DFT results

## Li1 O8 Rh1 S2 (C2/m, No. 12)
HSE06 results
computed least direct gap: 3.39 eV
computed band gap with spin-orbit coupling: 3.37 eV

## Ag2 F4 Pb1 (I4$_{1}$/amd, No. 141)
r2SCAN results
computed least direct gap: 2.62 eV
computed band gap with spin-orbit coupling: 2.47 eV

## EuF2 (Fm-3m)
HSE06 results
computed least direct gap: 2.50 eV

## F7 Rb2 Tl1 V2 (I4/mmm, No. 139)
HSE06 results
computed least direct gap: 2.86 eV
computed band gap with spin-orbit coupling: 2.54 eV

## Li1 Mn1 S4 Sn1 (Imma, No. 74)
HSE06 results
computed least direct gap: 1.14 eV
computed band gap with spin-orbit coupling: 1.00 eV

## Ag2 F8 Ni1 (P2$_{1}$/c, No. 14)
HSE06 results
computed least direct gap: 2.30 eV

## Tl2CeScSe4 (P2/m)
r2SCAN+rVV10 results
computed least direct gap: 0.59 eV

## K3NpV2Se6 (C2/m)
HSE06 results
computed least direct gap: 0.26 eV

## F6 Fr2 Na1 Ni1 (I4/mmm, No. 139)
r2SCAN+U results
computed least direct gap: 1.33 eV
computed band gap with spin-orbit coupling: 1.16 eV

## O6 Os1 Ru1 Yb2 (C2/m, No. 12)
HSE06 results
computed least direct gap: 0.51 eV

## Na2HfCl6 (R-3)
HSE06 results
computed least direct gap: 5.58 eV
computed band gap with spin-orbit coupling: 5.45 eV
computed least direct gap with spin-orbit coupling: 5.51 eV

## S1 Se1 Tl1 Y1 (P6$_{3}$mc, No. 186)
HSE06 results
computed least direct gap: 3.11 eV
computed band gap with spin-orbit coupling: 1.68 eV
computed least direct gap with spin-orbit coupling: 2.98 eV

## Ag1 Cd1 K1 S2 (P2/c, No. 13)
HSE06 results
computed least direct gap: 3.42 eV
computed band gap with spin-orbit coupling: 2.97 eV
experimental value: Ag1 Cd1 K1 S2 (alloy, P-3m1): band gap 1.92 eV (diffuse reflectance)

## F7 Pu1 Tc1 (P2$_{1}$, No. 4)
HSE06 results
computed least direct gap: 2.23 eV

## C$_{7}$H$_{12}$ClCuN$_{5}$O$_{6}$ (P-1, No. 2)
HSE06 results
computed least direct gap: 3.24 eV

## S1 Se3 Si2 (Cm, No. 8)
GW (G0W0@r2SCAN) results
computed least direct gap: 4.07 eV
quasiparticle weight at valence top: 0.78
quasiparticle weight at conduction bottom: 0.80
computed band gap with spin-orbit coupling: 3.81 eV
computed least direct gap with spin-orbit coupling: 4.07 eV

## Br6 Na2 Pb1 V1 (R3, No. 146)
r2SCAN+U+rVV10 results
computed least direct gap: 2.68 eV
computed band gap with spin-orbit coupling: 2.13 eV

## SrMg3TiN4 (Cm)
r2SCAN results
computed least direct gap: 2.94 eV

## CaSnN2 (Pna21)
HSE06 results
computed least direct gap: 2.47 eV
computed band gap with spin-orbit coupling: 2.48 eV
computed least direct gap with spin-orbit coupling: 2.48 eV
experimental value: CaSnN2 (R-3m): band gap 2.3 eV (UV-vis diffuse reflectance)

## Au2 Cl13 (P-1, No. 2)
HSE06 results
computed least direct gap: 0.21 eV

## Mg2 Mo1 O6 Zn1 (R3, No. 146)
HSE06 results
computed least direct gap: 3.78 eV
computed band gap with spin-orbit coupling: 3.74 eV

## Br2 Cl1 Mo1 (Pmmn, No. 59)
HSE06 results
computed least direct gap: 3.16 eV

## Gd1 Mo4 Na5 O16 (I4$_{1}$/a, No. 88)
HSE06 results
computed least direct gap: 5.41 eV

## Ag4 Te4 Ti1 (I-42m, No. 121)
HSE06 results
computed least direct gap: 1.84 eV
computed band gap with spin-orbit coupling: 1.42 eV
computed least direct gap with spin-orbit coupling: 1.72 eV

## Er1 Mo1 O6 Pa1 (P4$_{2}$nm, No. 102)
HSE06 results
remark: 4f levels left out
computed least direct gap: 1.84 eV

## Na$_{2}$CoV$_{2}$O$_{4}$F$_{6}$·2H$_{2}$O (P2$_{1}$/c, No. 14)
HSE06 results
computed least direct gap: 3.49 eV

## Lu2 O4 Zn1 (Fd-3m, No. 227)
HSE06 results
computed least direct gap: 4.18 eV
computed band gap with spin-orbit coupling: 4.15 eV
computed least direct gap with spin-orbit coupling: 4.15 eV

## PtSe$_{2}$ (platinum diselenide) (Pbca, No. 61)
HSE06 results
computed least direct gap: 1.89 eV
computed band gap with spin-orbit coupling: 1.51 eV
computed least direct gap with spin-orbit coupling: 1.85 eV
experimental value: PtSe2 (1T, P-3m1): band gap 0.62 eV (film, bilayer, scanning tunneling spectroscopy)

## Cl3 Cs1 Rb1 Tl1 (P2$_{1}$/m, No. 11)
HSE06 results
computed least direct gap: 4.39 eV
computed band gap with spin-orbit coupling: 4.20 eV
computed least direct gap with spin-orbit coupling: 4.22 eV

## C$_{32}$H$_{32}$ClN$_{4}$O$_{4}$Ru$_{2}$ (I-4, No. 82)
HSE06 results
computed least direct gap: 2.30 eV

## MgCd4Te5 (R3m)
HSE06 results
computed least direct gap: 1.78 eV
computed band gap with spin-orbit coupling: 1.48 eV
computed least direct gap with spin-orbit coupling: 1.48 eV

## Cu2 In1 Ni1 S4 (I-42m, No. 121)
HSE06 results
computed least direct gap: 0.41 eV